| Formula | Space group | System | Method | Remark | Ionisation energy [eV] | experiment |
|---|---|---|---|---|---|---|
| low cristobalite (O$_{2}$Si) | - | (001) face, 12.4 Å film | HSE06 | - | 9.34 | O2Si (amorphous): ionisation energy 9.4 eV |
| delafossite CuInO2 | R-3m | (11-20) surface, 8.4 Å film | PBE | - | 4.61 | - |
| In2SeS | P3m1 | sheet, 4 layers | PBE+D3(BJ) | doubtful | 5.48 | - |
| LaCuOSe | P4/nmm | (100) surface, 6.1 Å film | PBEsol | - | 3.33 | - |
| 4H-I$_{2}$Pb | - | nanosheet, 2 layers | RPBE+D3 | - | 6.18 | - |
| ordered MgS$_{0.5}$Se$_{0.25}$Te$_{0.25}$(11$\bar{2}$0) slab | P3m1 | 8.4 Å film | HSE06 | - | 6.34 | - |
| CuPt-ordered In$_{0.5}$Al$_{0.5}$P(11$\bar{2}$0) slab | - | 8.0 Å film | PBE0@PBE | - | 6.30 | - |
| corundum-type Ga$_{2}$O$_{3}$(0001) slab | - | 9.0 Å film | PBE+D3 | - | 6.89 | - |
| GeS | - | nanosheet | LDA | - | 4.75 | - |
| CaI$_{6}$Mg$_{2}$ | - | nanosheet | HSE06 | - | 7.09 | - |
| TlInS2-II | R-3m | (11-20) surface, 3.8 Å film | HSE06 | - | 6.38 | - |
| ordered In$_{0.4}$Ga$_{0.4}$Al$_{0.2}$Sb(11$\bar{2}$0) slab | R3m | 9.0 Å film | PBEsol | - | 4.66 | - |
| Li2TaNbO6 | R-3 | (11-20) surface, 10.3 Å film | HSE06@PBE | - | 8.19 | - |
| half-Heusler GePtTi(110) slab | - | 10.5 Å film | PBEsol | - | 4.34 | - |
| GaN(10$\bar{1}$0) slab | - | 13.8 Å film | HSE06@PBE | - | 6.55 | GaN (P63mc): ionisation energy 7.5 eV (p-type; sum of electron affinity and band gap) |
| GaAlP2 | P3m1 | (11-20) surface, 9.7 Å film | HSE06@PBE | - | 6.07 | - |
| BiCGaS | R3m | nanosheet, 2 layers | PBE+D3(BJ) | doubtful | 6.14 | - |
| ordered W$_{0.5}$Mo$_{0.5}$Se$_{2}$ | Pm | nanosheet, 4 layers | HSE06@PBE | doubtful | 5.07 | - |
| GeSeSn$_{2}$Te$_{2}$(11$\bar{2}$0) slab | P3m1 | 8.5 Å film | HSE06@PBE | - | 4.98 | - |
| ordered W$_{0.5}$Mo$_{0.5}$S$_{2}$ | Pmmn | nanosheet, 2 layers | PBE | - | 5.35 | - |
| GaP(110) slab | - | 15.6 Å film | PBE | - | 5.31 | ionisation energy 6.01 eV ((110) face) |
| AlN | F-43m | (110) surface, 20.1 Å film | PBEsol | - | 5.73 | AlN (P63mc): ionisation energy 9.5 eV (air-exposed epitaxial film, unchanged after sputter and anneal, synchrotron ARUPS) |
| GaS | R-3m | sheet, 2 layers | PBE0@PBE | - | 6.79 | GaS (P63/mmc): ionisation energy 6.5 eV (ultraviolet photoemission in ultrahigh vacuum) |
| wurtzite AlP(11$\bar{2}$0) slab | P6$_{3}$mc | 13.5 Å film | LDA | - | 5.89 | - |